crystal; space group; case; theory; remark; result; measured
In2GaBP3Sb; No. 38; -; TM; doubtful: the cell isn't fully relaxed; conduction-band effective mass 0.22 m₀; -
InP (indium(III) phosphide); No. 187; -; LDA; -; volume 20.5 Å3/atom; InP (F-43m): volume = 25.27 Å³/atom (diffraction)
HgBe2SSe2; No. 156; -; MS-B86bl; -; harmonic mean of the directional hole effective masses 0.359 m₀; -
2H-tungsten disulphide; No. 194; +1% strain applied along the [11-20] axis; r2SCAN+D3(BJ); -; average Poisson strain -0.177 %; -
TiIrCu4; No. 216; -; HSE06; -; calculated band gap Eg 0.00 eV; -
MgZn3Si4As8; No. 1; -; PET-MAD-S 1.6 (machine-learned potential); -; volume 22.1 Å3/atom; -
Ir7Ru; P-6m2; -; r2SCAN; -; "near-Fermi-level density of states (DOS, window half-width ≈ 0.4 eV) 1.124 states/eV per atom; shear modulus (VRH average) 156.5 GPa; aggregate Young's modulus Y (VRH) 411.8 GPa; ω_max(Γ) of the simulation cell 212.9 cm-1; mixing enthalpy (reference states: Ru and Ir, both in space group P63/mmc) -30.68 meV per atom; isotropic Poisson ratio (VRH) 0.316"; -
MgCd2CoO4; No. 160; -; PET-OMat-S (machine-learned potential); not the ground state; volume 14.6 Å3/atom; -
Au2TiSe3; No. 44; -; r2SCAN; -; harmonic mean of the directional hole effective masses 0.412 m₀; -
Sr2GaO4; No. 139; -; r2SCAN; doubtful; "ρab (phonon-limited, 300 K) 188.1 micro-ohm cm; e-ph resistivity at 300 K (I ∥ c) 259.4 micro-ohm cm; electron-phonon coupling parameter 0.731; electron mean free path (EMFP) at 300 K 1.801 nm"; -
Ti2Ru3Ga; No. 123; -; PBEsol; doubtful; near-Fermi-level density of states (DOS, window half-width ≈ 0.2 eV) 0.455 states/eV per atom; -
CdP2 (cadmium diphosphide); No. 194; -; LDA; doubtful: it relaxed to a cell whose proportions differ from the given one's by over 8%; near-Fermi-level density of states (DOS, window half-width ≈ 0.2 eV) 0.217 states/eV per atom; -
SrCaCo4Ge4; No. 65; -; OFR2; -; near-Fermi-level density of states (DOS, window half-width ≈ 0.2 eV) 0.428 states/eV per atom; -
CuSn2GaO4; No. 12; +2% strain applied along the [001] axis; HSE06; -; "longest Ga–neighbour distance in the first coordination sphere 2.100 Å; average Poisson strain -0.184 %"; -
NaZr2SbTe2; No. 166; -; PBEsol; -; "elastic constant C33 69.32 GPa; elastic constant C44 28.93 GPa; isotropic Poisson ratio (VRH) 0.292; polycrystalline P-wave velocity 3.672 km s⁻¹; vt (polycrystal) 1.990 km s⁻¹; elastic-constant Debye temperature TD 221.9 K"; -
Sr2IrGaN; No. 123; -; HSE06; doubtful: it includes the strain energy of another functional's geometry; formation energy per atom -0.43 eV atom⁻¹; -
CaBi2HfO6; No. 146; -; PBEsol; -; conduction-band effective mass 0.99 m₀; -
Rh2CuGe; No. 123; -; PET-OMat-S (machine-learned potential); -; formation energy per atom -0.28 eV atom⁻¹; -
SrCu2P4; No. 139; -; LAK; -; calculated band gap Eg 0.00 eV; -
ordered PbS0.75Te0.25; No. 38; -; LDA; doubtful; volume 26.9 Å3/atom; -
Pb5S4Te; C2/m; -; PBEsol; -; volume 27.1 Å3/atom; -
La3SbBiAs; No. 15; at a pressure of 0.5 GPa; PBEsol; -; near-Fermi-level density of states (DOS, window half-width ≈ 0.4 eV) 0.221 states/eV per atom; -
PtSnS2Se2; No. 6; at a pressure of 6 GPa; HSE06+D3(BJ); -; calculated direct gap Eg,dir 0.515 eV; -
H2HgF4; No. 12; at a pressure of 1.5 GPa; HSE06+D3; "doubtful: two programs disagree under rVV10; without LO-TO splitting"; highest optical phonon frequency at Γ 2414 cm-1; -